Computed values

LAK predicts that a neutral At interstitial in SrRhO6At in P312 (27-atom cell) has a calculated widest gap near the Fermi level of 0.534 eV and a calculated gap between filled and empty levels of 0.000 eV.
HSE06 predicts that arsenic substituting for phosphorus (site 1 of 2) in NaP2SbS6 in P21 (1/8 substitution) has a calculated widest gap near the Fermi level of 3.079 eV and a calculated gap between filled and empty levels of 3.079 eV.
HSE06+D3(BJ) gives neutral interstitial sulfur in AlGaSeS in P3m1 (36-atom simulation cell) a calculated widest gap near the Fermi level of 1.807 eV and a calculated gap between filled and empty levels of 1.807 eV.
Experimentally, undoped MgBaF4 (Cmc21) has an optical gap of 9.5 eV (absorption onset from transmission and excitation spectra). r2SCAN gives zinc substituting for magnesium in MgBaF4 in Cmc21 (1/4 substitution) a calculated widest gap near the Fermi level of 6.770 eV and a calculated gap between filled and empty levels of 6.770 eV.
r2SCAN+rVV10 predicts that neutral interstitial oxygen in tavorite NiLiSO4F (32-atom simulation cell) has a calculated widest gap near the Fermi level of 2.338 eV and a calculated gap between filled and empty levels of 2.338 eV.
GW (G0W0@r2SCAN) predicts that BiCd2AsO6 in Cmc21 has a calculated widest gap near the Fermi level of 3.843 eV and a calculated gap between filled and empty levels of 3.843 eV.
M11 gives neutral gallium on the aluminum site (site 2 of 2) in Al3Ga2P5 in I-4m2 (50-atom simulation cell) a calculated widest gap near the Fermi level of 6.997 eV and a calculated gap between filled and empty levels of 6.997 eV.
HSE06 gives double perovskite TaAlSr2O6 in Fm-3m a calculated widest gap near the Fermi level of 5.230 eV and a calculated gap between filled and empty levels of 5.230 eV.
r2SCAN predicts that a neutral Hg-on-Cd antisite (site 3 of 5) in Cd5Hg2ZnS8 in P1 (32-atom cell) has a calculated widest gap near the Fermi level of 1.057 eV and a calculated gap between filled and empty levels of 1.057 eV.
HSE06 predicts that a neutral Se vacancy (next to 3 Co) in Sr2CoZnO2Se2 in Cm (32-atom cell) (remark: doubtful: the cell, or its vacuum, may be too small for this result) has a calculated widest gap near the Fermi level of 1.692 eV and a calculated gap between filled and empty levels of 1.692 eV.
Measurements on undoped WMgO4 (wolframite, P2/c) find a band gap of 4.06 eV (direct, optical absorption). DD-PBE0 predicts that bromine substituting for oxygen (next to 1 W) in monoclinic WMgO4 (1/16 substitution) (remark: doubtful) has a calculated widest gap near the Fermi level of 2.708 eV.
HSE06 predicts that Pb5SnSe3Te3 in Cm has a calculated widest gap near the Fermi level of 0.834 eV and a calculated gap between filled and empty levels of 0.834 eV.